First-principles data

crystal; symmetry; method; bulk elastic modulus [GPa]; experiment
La5O5(O2)3; No. 8; r2SCAN; 98; -
rubidium molybdenum sulfide Rb2MoS4; No. 62; r2SCAN+rVV10; 19; -
hexagonal FeGe; -; r2SCAN; 116; bulk modulus = 135 GPa (hexagonal kagome parent cell, single crystal, high-pressure single-crystal XRD)
VO(AsO4); No. 85; r2SCAN+rVV10; 54; -